We ran DFT-r2SCAN on TlCuZrSe3 (Cmcm) and found that its electron effective mass is 0.70 mₑ. When Na2CaTa2O7 (I4/mmm) is calculated with DFT-r2SCAN, the magnetic moment is 0.0 Bohr magnetons per atom. We ran DFT-r2SCAN on BaMg2(PO4)2 (P2_1/c) and found that its calculated minimum direct band gap is 5.48 eV. When CaCu2Si2 (I4/mmm) is calculated with DFT-PBEsol, the fully quasi-harmonic average linear thermal expansivity at room temperature using the PBEsol functional is 14.2 ppm/°C and the fraction of the positive thermal expansion canceled by negative-Grüneisen modes at room temperature (PBEsol) is 0.0 %. When Lu4RhI5 (C2/m) is calculated with r2SCAN+rVV10, the ρ_calc is 7.43 g/cm³, the ΔE vs. competing phases is 27 meV per atom, the cohesion energy is 4.36 eV/atom and the D(E_F) is 0.17 per eV per atom. When KAlBr4 (I4_1/a) is calculated with DFT-r2SCAN, the magnetic moment is 0.0 Bohr magnetons per atom. When InGe4SeI2 (P-3m1) is calculated with r2SCAN+rVV10, the average volume per atom is 29 Å^3/atom. When CaPt2Ga2 (I4/mmm) (wavelength: 633, thickness: 10) is calculated with DFT-PBE, the C* is 14, the integrated solar absorptance A_sol of an optically flat surface is 31 %, the T_vis (daylight, 10 nm thick film) is 42 %, the width of the hyperbolic energy window is 0.00 eV and the absolute reflectance anisotropy between polarizations at 633 nm is 7 points. We ran DFT-r2SCAN on YMgPd (P-62m) and found that its integrated solar absorptance A_sol of an optically flat surface is 35 %, its −Re(ε)/Im(ε) at a wavelength of 633 nm is 0.57, its spectral reflectance at 633 nm is 62 %, its T_vis (daylight, 10 nm thick film) is 35 %, its absolute reflectance anisotropy between polarizations at 633 nm is 0 points and its median-to-maximum ratio of the plasma frequencies along the three principal axes is 0.65. We ran DFT-r2SCAN on Y2CuAl (Fm-3m) and found that its integrated solar absorptance A_sol of an optically flat surface is 48 %, its −Re(ε)/Im(ε) at a wavelength of 555 nm is 0.00, its spectral reflectance at 555 nm is 44 %, its T_vis (daylight, 10 nm thick film) is 31 %, its absolute reflectance anisotropy between polarizations at 555 nm is 0 points and its median-to-maximum ratio of the plasma frequencies along the three principal axes is 1. We ran r2SCAN+rVV10 on YAgTe2 (P3m1) and found that its formation energy from the elements is -1.1 eV/atom. When IrI4F2 (I4/mmm) is calculated with rev-vdW-DF2, the magnetic moment is 0.0 Bohr magnetons per atom. We ran r2SCAN with independent particles and HSE06's gap, at long wavelengths on Zn2SiO4-II (gap: HSE06, wavelength: 589, thickness: 500) and found that its independent-particle refractive index in the long-wavelength limit is 1.73 and its zero-frequency birefringence at the independent-particle level is 0.015. Measurements on Zn2SiO4 (willemite, R-3) find a refractive index of 1.691 (at 589 nm) and a size of the birefringence of 0.03 (at 589 nm). When SrN (C2/m) is calculated with DFT-r2SCAN, the largest atomic magnetic moment is 0.25 μ_B, the magnetization is 0.00 T and the energetic preference for ferromagnetism over the lowest-lying alternative ordering is -63 meV per magnetic atom. We ran Boltzmann equation in PET-MAD (on a structure that the potential relaxed and DFT didn't) on TlBO3 (R-3c) (temperature: 300) and found that its mean lattice thermal conductivity κ_L at room temperature (BTE, machine learning potential) is 6.30 W/(m·K), its phonon thermal conductivity in the direction of highest conductivity at room temperature from Boltzmann transport calculations with an ML potential is 6.90 W/(m·K), its min. principal κ_L (300 K, BTE, MLIP) is 6.00 W/(m·K), its lattice thermal conductivity anisotropy ratio κ_max/κ_min at room temperature (BTE, machine-learned potential) is 1.14, its directionally averaged lattice thermal conductivity κ_L of the isotopically pure crystal at room temperature from the phonon BTE with an ML potential is 6.40 W/(m·K) and its MLIP-predicted mean relative line width of the phonon modes at room temperature from the Peierls-Boltzmann equation is 2.0 %. We ran r2SCAN+rVV10 on LuTe5 (P4/nmm) and found that its ρ_calc is 7.35 g/cm³, its ΔE vs. competing phases is 70 meV per atom, its cohesion energy is 3.43 eV/atom and its D(E_F) is 0.36 per eV per atom. We ran DFT-r2SCAN on RbScS2 (R-3m) and found that its high-frequency dielectric constant ε_∞ is 5.11, its lowest optical phonon frequency at Γ is 87 cm⁻¹, its highest Γ-point phonon frequency including LO–TO splitting is 369 cm⁻¹, its frequency of the softest polar mode is 141 cm⁻¹ and its static birefringence is 1.19. When CsRuHgAs (P4/nmm) is calculated with DFT-r2SCAN, the average volume per atom is 29 Å^3/atom. We ran DFT-HSE06 on Na2Pb2O3 (R3c) and found that its calculated E_gap is 3.0 eV. When AgIBr (P-1) is calculated with vdW-DF3-opt2, the formation energy from the elements is -0.2 eV/atom. When Hg7Sb2 (R-3) is calculated with r2SCAN+rVV10, for the best-conducting or the mean polarisation, the lowest plasmon energy for the electric field along the most conductive direction or averaged over directions is 10.40 eV. When NaAsS2 (Pm) is calculated with DFT-HSE06, the calculated minimum direct band gap is 0.82 eV. Experiment gives NaAsS2 (P21/c) a band gap of 2.23 eV. We ran DFT-PBEsol on Sr3TiNb2O10 (Cmcm) (remark: without LO-TO splitting) and found that its highest Γ-point phonon frequency is 833 cm⁻¹. We ran DD-r2SCANH with spin-orbit coupling on RbTlO2 (R-3m) and found that its DD-r2SCANH minimum direct gap minus fundamental gap is 0.11 eV.